Calculated properties

We ran SevenNet-l3i5 (machine-learned potential) on CuAu-ordered Ga0.5Al0.5N (No. 115) ((110)-plane biaxial strain: -0.5%) and found that its energy relative to the unstrained cell is 0.417 meV/atom and its mean in-plane stress, positive in tension is -1.203 GPa.
When tetragonal Ge2Si4W3 (No. 139) ((001)-plane biaxial strain: +1.5%) is calculated with PET-OMAD-S (machine-learned potential), the energy relative to the unstrained cell is 8.489 meV/atom and the mean in-plane stress, positive in tension is 6.375 GPa.
We ran HSE06 on a nanosheet of vanadium(III) oxybromide (in-plane strain: +1.5%, biaxial) and found that its largest spin moment on one atom is 1.887 μB.
We ran LAK on rhombohedral Li2MnO8V3 (No. 160) (2 GPa, relaxed from R3m) and found that its magnetic moment is 0.6 μB/atom.
When tetragonal Nb2O6PbSr (No. 123) (in the BaSrNb2O6 lattice) is calculated with PBE, the calculated band gap is 0.0 eV.
We ran PBE+D3 on monoclinic silica (No. 15) ((001)-plane biaxial strain: -1.5%) (remark: doubtful) and found that its hole mass (harmonic mean over directions) is 5.162 m_e.
We ran PBE on hexagonal AlFHfN2 (No. 187) and found that its calculated smallest direct gap is 1.892 eV.
When indium nitride ((0001)-plane biaxial strain: +2%) is calculated with GFN1-xTB (tight binding), the energy relative to the unstrained cell is 5.606 meV/atom and the mean in-plane stress, positive in tension is 2.526 GPa.
When rhombohedral thallium bismuth sulfide (No. 166) (under an applied pressure of 1 GPa) is calculated with r2SCAN, the change in volume is -2.067 %.
When α-quartz germania is calculated with PBE0, the calculated band gap is 6.1 eV. Measurements on GeO2 (P3221) find a band gap of 6.6 eV (hexagonal, quartz type).
When monoclinic GeNbSi3W (No. 8) is calculated with r2SCAN, the calculated band gap is 0.0 eV.
When monoclinic NbSi6VW (No. 3) is calculated with SevenNet-l3i5 (machine-learned potential), the bulk modulus is 184 GPa.
We ran PBEsol on orthorhombic CsCuO (No. 63) and found that its lowest optical phonon at the zone centre (negative if imaginary) is 36.36 cm⁻¹.
We ran PET-MAD-S 1.6 (machine-learned potential) on tetragonal AlIn5P6 (No. 115) and found that its formation energy is -0.4 eV/atom.
We ran PBEsol on tetragonal scandium tantalate (No. 119) (+1.5% uniaxial strain parallel to [100]) and found that its hole mass (harmonic mean over directions) is 1.761 m_e, its energy relative to the unstrained cell is 2.772 meV/atom and its uniaxial stress, positive in tension is 4.662 GPa.
When orthorhombic ordered Si0.5Ge0.5 (No. 51) is calculated with LDA, the energy relative to the I212121 order is 1.094 meV/atom.
When trigonal AlCoNi (No. 156) is calculated with LDA, the magnetic moment is 0.3 μB/atom.
We ran PBE on orthorhombic CN2Zr3 (No. 71) (+2% uniaxial strain parallel to [001]) and found that its density of states within about 0.2 eV of the Fermi level is 0.285 states/eV per atom, its energy relative to the unstrained cell is 5.975 meV/atom and its uniaxial stress, positive in tension is 7.322 GPa.
When lonsdaleite silicon ((0001)-plane biaxial strain: +3%) is calculated with MACE-MPA-0 (machine-learned potential) (remark: without LO-TO splitting), the highest zone-center phonon is 400 cm-1. As measured, unstrained Si (4-layer polytype, P63/mmc) has a highest zone-centre phonon of 516 cm⁻¹ (powder, Raman at room temperature).
We ran PBEsol on monoclinic lithium scandate (No. 15) (in the LiAuO2 lattice) and found that its hole mass (harmonic mean over directions) is 1.024 m_e.
We ran PBE on a sheet of Sc2SSe2 and found that its ionization potential is 6.4 eV.
We ran PBEsol on triclinic Na2O4SnZn (No. 2) (remark: doubtful) and found that its hole mass (harmonic mean over directions) is 2.801 m_e.
We ran r2SCAN on a nanosheet of ordered SnS0.25Se1.75 (remark: doubtful) and found that its electron affinity is 5.4 eV.
We ran PBE on tetragonal CoPV4 (No. 124) and found that its formation energy is -0.4 eV/atom.